Computed values

compound & symmetry & system & method & remark & calculated Eg [eV] & observed \\
\hline
rhombohedral Ni₆Zn₈Ga(0001) slab & R3̄ & 9.7 Å thin film & HSE12s & - & 0.00 & - \\
TiVFeCo & F-43m & (110) surface, 6.1 Å film & PBEsol & - & 0.00 & - \\
γ-TaNO & - & - & r²SCAN & - & 2.61 & optical gap 2.15 eV (roughly, at an unstated temperature) \\
monoclinic YMoN₃(010) slab & P2₁/m & 3.6 Å thin film & HISS & - & 2.98 & - \\
tetragonal YScInN₃(001) slab & P4/nmm & 13.9 Å thin film & HISS & - & 2.19 & - \\
tetragonal Fe₅Co₃Pt₂(101) slab & P4/mmm & 10.8 Å thin film & PBEsol & - & 0.00 & - \\
tetragonal Mg₃SnSe₄ & I4̄2m & - & HSEsol & - & 1.57 & - \\
V2Ti2O7 & P-1 & - & SCAN+rVV10 & - & 0.84 & - \\
Rh₃Sn₄ & - & slab model of the (100) surface, approx. thickness 12 Å, Co instead of the outermost Rh & r²SCAN & - & 0.00 & - \\
hexagonal HfFe₆Sn₆ & P6/mmm & - & PBEsol & not the ground state & 0.00 & - \\
hexagonal NbAuAl & P6₃/mmc & - & HSE06 & - & 0.00 & - \\
orthorhombic Y₆PdCu₅(010) slab & Cmmm & 7.3 Å thin film & HSE06 & - & 0.00 & - \\
rhombohedral PbSnPo₂ & R3̄m & - & HISS & - & 0.29 & - \\
monoclinic ordered Ca₂Al₁.₅Ga₀.₅O₅ & Cm & - & HSE06 & - & 4.82 & - \\
triclinic In₂Al₁₀P₄Bi₃As₅ & P1 & - & PBEsol & - & 0.74 & - \\
CoPt₂Ni₄ & - & slab model of the (100) surface, film thickness ~8 Å, plane indexed on the ordered lattice, Pd replacing the outermost Pt atoms & HSE06 & - & 0.00 & - \\